[HSE06@PBE] Ge3N8Si3 in #9, pressure: 5 GPa: computed bandgap = 5.25 eV
[PBE0@PBE] AlGa2InO6 in #8, (100) plane strained biaxially by +0.5%: computed bandgap = 4.49 eV
[r2SCAN] Ti7Nb2 in P-6m2: computed bandgap = 0.00 eV
[GW (G0W0 from PBE)] cubic ZrO2 in Fm-3m: computed bandgap = 4.77 eV [observed: band gap 5.8 eV (cubic fluorite, indirect)]
[LDA] magnetite (Fe3O4), +1% uniaxial deformation along [001]: computed bandgap = 0.00 eV
[r2SCAN] diamond cubic Si in Fd-3m: computed bandgap = 0.78 eV [observed: band gap 1.11 eV (cubic)]
[WC] orthorhombic GeN2Zn: computed bandgap = 1.57 eV [observed: band gap 3.42 eV (powder)]
[LDA] C8GeSi7 in #156: computed bandgap = 2.04 eV